## PdLi₂F₆ (P4₂/mnm)
r2SCAN0 results
calculated Eg: 5.62 eV

## Sn₂CdBeAs₄ (I4̄)
r2SCAN+rVV10 results
calculated Eg: 0.49 eV

## pyrite-type CdS2 (Pa-3)
HSE results
calculated Eg: 2.22 eV

## TbCdGa (P-62m)
r²SCAN results
remark: 4f levels left out
calculated Eg: 0.00 eV

## Sc3AgO (I4/mcm)
HSE results
calculated Eg: 0.00 eV

## Ta₄TiBa₃O₁₅ (Pc)
r²SCAN results
calculated Eg: 2.92 eV

## ZnBe3Te4 (I-42m)
HSE results
calculated Eg: 2.76 eV

## Pd₆Na₂B (Fm3̄m)
r²SCAN results
calculated Eg: 0.00 eV

## corundum-type Ta₂Mg₄O₉
DD-r2SCANH with spin-orbit coupling results
calculated Eg: 7.29 eV

## ZnCuAgSiTe₄ (I4̄)
r²SCAN results
calculated Eg: 1.06 eV

## Mg3IrO6 (R-3)
HSE results
calculated Eg: 1.94 eV

## ordered MgTe₀.₂₅Se₀.₅S₀.₂₅ (I4̄2m)
HSE results
calculated Eg: 3.37 eV

## Ga7AlSb8 (F-43m)
HSE results
calculated Eg: 0.93 eV

## S phase (Al₂CuMg)
r²SCAN results
calculated Eg: 0.00 eV

## BiAgS (Pnma)
HSE results
remark: without spin-orbit coupling
calculated Eg: 0.61 eV

## rhombohedral Sb₂Te₃
r²SCAN results
calculated Eg: 0.50 eV
measured: band gap = 0.2 eV (layered quintuple-layer structure, scanning tunneling spectroscopy)